Simulation summary

formula; space group; case; functional; remark; result; measured
HfZrSi2O8; I-4m2, tetragonal; -3% equibiaxial strain in (001); DFT (LDA); -; "cell length a 6.346 Å; lattice parameter c 6.059 Å; theoretical density 6.178 g cm⁻³; ⟨dNN⟩ 1.679 Å; shortest bond length from Zr to its first coordination sphere 2.039 Å; maximum first-shell bond length around zirconium 2.279 Å"; -
Co4HfZrSi4; P4/mmm; +3.6% uniaxial strain along [110], other dimensions held; DFT (r2SCAN); -; "D(E) averaged from about 0.2 eV below to about 0.2 eV above EF 0.550 states/eV per atom; E(ε) − E(0) 18.26 meV atom⁻¹; tension-positive uniaxial stress 11.70 GPa"; -
ferroelectric sodium nitrite; -; -; DFT-PBEsol; without LO-TO splitting; ω_max(Γ) 1343 cm⁻¹; highest zone-centre phonon = 1320 cm⁻¹ (ferroelectric, 298 K, A1 internal mode nu1, only TO modes listed)
quartz-type gallium orthophosphate; -; shear strain of +1.5% between the [1-100] and [0001] directions; MACE-MPA-0+D3(BJ) (machine-learned potential); -; "E(ε) − E(0) 0.347 meV atom⁻¹; τ_shear 0.572 GPa"; -
Tl5Bi3; I4/mcm, tetragonal; under uniaxial strain of +1.5% in the [100] direction, other dimensions fixed; DFT (LDA); -; "⟨dNN⟩ 3.249 Å; shortest bond length from Tl to its first coordination sphere 3.189 Å; maximum first-shell bond length around thallium 3.893 Å"; -
GeIn2S2Te2; I-4m2, tetragonal; -; DFT-PBE; doubtful: it includes the strain energy of another functional's geometry; ΔHf -0.21 eV per atom; -
InGa2P3; P3m1, trigonal; -; RPBE; -; average volume per atom 23.3 Å3/atom; -
face-centered cubic ruthenium metal; -; -; DFT-PBEsol; -; bulk modulus K 338 GPa; Ru (P63/mmc): bulk modulus = 314 GPa (single crystal, 295 K)
CrCl3; -; sheet, +3% biaxial strain in its plane; DFT-PBEsol; -; minimum optical phonon frequency ω_min at the Γ point (imaginary modes negative) 100.9 cm⁻¹; -
Sr2TiSnO6; I4/m, tetragonal; +0.75% uniaxial deformation along [001]; DFT-PBEsol; -; electron band mass 0.62 mₑ; -
TaWRu3Co3; P4mm, tetragonal; (001) biaxial strain, ε∥ = +1.5%, ε⊥ = 0; PET-MAD-S 1.6 (machine-learned potential); -; "E(ε) − E(0) 10.28 meV atom⁻¹; ⟨σ∥⟩ (tension positive) 8.149 GPa"; -
Zr4Co7Ge6; Im-3m, cubic; +0.5% uniaxial deformation along [001]; MACE-MPA-0 (machine-learned potential); -; "E(ε) − E(0) 0.234 meV atom⁻¹; tension-positive uniaxial stress 1.040 GPa"; -
PbSi2N4; Cc, monoclinic; -; MACE-MPA-0 (machine-learned potential); -; "Hill-averaged shear modulus GH 62.13 GPa; Hill-averaged Young's modulus 165.2 GPa"; -
TaNbO5; Cm, monoclinic; -; DFT (r2SCAN); -; energy measured from that of the C2/m ordering with an unlike-pair fraction of 0% 1.827 meV atom⁻¹; -
FeCoB; Amm2, orthorhombic; -; DFT-PBE; -; total magnetic moment per atom 0.97 μ_B/atom; -
RbKMg2F6; P4/mmm; -1.6% biaxial strain in the (001) plane; DFT-PBE; -; "E(ε) − E(0) 3.057 meV atom⁻¹; ⟨σ∥⟩ (tension positive) -2.266 GPa"; -
LiZrIr2; Fm-3m, cubic; at 2 GPa; DFT-PBEsol; -; "D(E) averaged from about 0.2 eV below to about 0.2 eV above EF 0.478 states/eV per atom; Fermi-surface average of vF 6.848 10⁵ m/s"; -
PNbSe4; Cmmm; -; DFT-PBE; -; "theoretical density 5.168 g cm⁻³; ⟨dNN⟩ 2.553 Å; cell length a 8.702 Å; lattice parameter b 8.904 Å; lattice parameter c 3.648 Å; ⟨d⟩ from the P site to its 6 NNs 2.565 Å"; -
Mo4InS8; F-43m, cubic; -; DFT-PBE; -; total magnetic moment per atom 0.05 μ_B/atom; -
TiHfSiGe; Pmm2, orthorhombic; -; DFT-PBEsol; -; "theoretical density 8.336 g cm⁻³; ⟨dNN⟩ 2.664 Å; cell length a 3.754 Å; lattice parameter b 7.624 Å; lattice parameter c 4.553 Å; ⟨d⟩ from the Hf site to its 12 NNs 2.865 Å"; -
tantalum(V) oxide; Pmmn, orthorhombic; +1.5% equibiaxial strain in (001); vdW-DF; -; direction-averaged hole mass mh (harmonic mean) 2.255 mₑ; -
CsCl-type MgPd; Pm-3m, cubic; -; DFT-PBE; -; average volume per atom 16.2 Å3/atom; volume = 15.78 Å³/atom (diffraction)
nickel(II) selenide; P4_2/mmc, tetragonal; -; DFT-PBEsol; -; average volume per atom 18.1 Å3/atom; NiSe (P63/mmc): volume = 15.55 Å³/atom (diffraction)
γ-tellurium dioxide; -; -; DFT-PBE; -; electron band mass 0.71 mₑ; -
Ge2SiN4; I-42d, tetragonal; (001) biaxial strain, ε∥ = -3.6%, ε⊥ = 0; DFT-PBEsol; -; ⟨dNN⟩ 1.749 Å; -
CdCl2; R-3m; +0.75% biaxial strain in the (0001) plane; r²SCAN+D3(BJ); without LO-TO splitting; ω_max(Γ) 232 cm⁻¹; -
EuZrC4; C2/m, monoclinic; -; SevenNet-0 (machine-learned potential); doubtful: it relaxed to a cell whose proportions differ from the given one's by over 8%; average volume per atom 13.7 Å3/atom; -
wurtzite CuCl; P63mc; -; PBE0; -; computed smallest valence-to-conduction band gap at the same k-point 2.330 eV; CuCl (F-43m): band gap = 3.31 eV
BaSr2O3; P-3m1, trigonal; -; RPBE; -; electron band mass 0.54 mₑ; -
fluorite-type strontium chloride; -; -; DFT (r2SCAN); -; computed bandgap energy 5.95 eV; band gap = 7.5 eV
zincblende aluminium phosphide; -; -0.8% uniaxial deformation along [110]; B3LYP; -; computed bandgap energy 2.90 eV; unstrained AlP (F-43m): band gap = 2.45 eV (300 K, indirect absorption edge)
Cs2SnBr2I4; Imm2, orthorhombic; +0.8% uniaxial deformation along [001]; HSE06@PBE; -; computed smallest valence-to-conduction band gap at the same k-point 1.246 eV; Cs2SnBr2I4 (alloy, Fm-3m): optical gap = 1.4 eV (film, UV-vis-NIR absorption edge)